Simulation summary

With r2SCAN+SOC, we obtain for Ir2CaBaGe6 (Amm2) (pressure: 12 GPa) a calculated bandgap energy of 0.00 eV.
Calculations on Al2GaSb3 (C2221) with GW (G₀W₀@PBE) yield a calculated bandgap energy of 1.41 eV.
Calculations on In2Ga2N3As (Pmm2) (+3.6% biaxial strain in the (010) plane, other dimensions held) with HSE yield a calculated bandgap energy of 0.00 eV.
Calculations on Zr2SSeTe2 (P3m1) (-3% biaxial (0001) strain at constant perpendicular cell length) with r2SCAN+rVV10 yield a calculated bandgap energy of 0.00 eV.
Calculations on TiHfS3Se (Cm) with HSE06+D3(BJ) yield a calculated bandgap energy of 0.53 eV.
Calculations on Zn2PdLaCa (Imm2) (-1.2% (100) biaxial strain) with GGA-PBEsol yield a calculated bandgap energy of 0.00 eV.
With HSE, we obtain for Mo2WTaN4 (Amm2) a calculated bandgap energy of 0.00 eV.
Calculations on rubidium aluminium molybdate (P-3m1) with HSE12s yield a calculated bandgap energy of 5.63 eV.
With HSE, we obtain for GaInO3 (R3c) a calculated bandgap energy of 3.43 eV. In the lab, GaInO3 (β-Ga2O3 type, C2/m) shows a band gap of 3.3 eV (approximate).
Calculations on MoVNbO8 (Cm) with r²SCAN yield a calculated bandgap energy of 1.39 eV.
Calculations on GeSbSe3 (R-3) (under uniaxial strain of -0.5% in the [1-100] direction) with sX-LDA yield a calculated bandgap energy of 0.38 eV.
Calculations on gallium monosulfide (R-3m) (uniaxial [11-20] strain of -3%, laterally clamped) with HSE06+D3(BJ) yield a calculated bandgap energy of 2.37 eV. As measured, GaS (3-layer polytype, R-3m) has a band gap of 2.55 eV (film, room-temperature photoluminescence).
With LDA, we obtain for Pb2CaSrTeSeS2 (Pm) a calculated bandgap energy of 1.38 eV.
With HSE, we obtain for TiCu3LiTe4 (P-43m) (+4.5% (111) biaxial strain) a calculated bandgap energy of 1.80 eV. In the lab, unstrained TiCu3LiTe4 (P-43m) shows a band gap of 1.34 eV (powder, diffuse reflectance).
Calculations on K2NiCl4 (P4/mmm) with HSEsol yield a calculated bandgap energy of 3.36 eV.
Calculations on ZnMg2O3 (Immm) with GGA-PBEsol yield a calculated bandgap energy of 2.81 eV.
Calculations on InCu2Ta (Fm-3m) with HSE yield a calculated bandgap energy of 0.00 eV.
With r2SCAN+D3(BJ), we obtain for InTeI (P-1) a calculated bandgap energy of 1.42 eV.
With r²SCAN, we obtain for lanthanum sesquioxide (P-3m1) (pressure: 8 GPa) a calculated bandgap energy of 4.22 eV. Experimentally, La2O3 (P-3m1) at ambient pressure has a band gap of 5.4 eV.
With B1WC, we obtain for ordered WS0.5Te1.5 (P-3m1) a calculated bandgap energy of 0.63 eV.
With LDA, we obtain for PdB (P-3m1) a calculated bandgap energy of 0.00 eV.
Calculations on TlBiS2 (R-3m) (at 2 GPa) with TASK yield a calculated bandgap energy of 1.26 eV. As measured, TlBiS2 (R-3m) at ambient pressure has a band gap of 0.4 eV.
Calculations on Ni2PtCo3 (P3m1) with LDA yield a calculated bandgap energy of 0.00 eV.
With r²SCAN, we obtain for trilithium arsenide (Pm-3n) (same cell size and shape as Li3P) a calculated bandgap energy of 1.33 eV.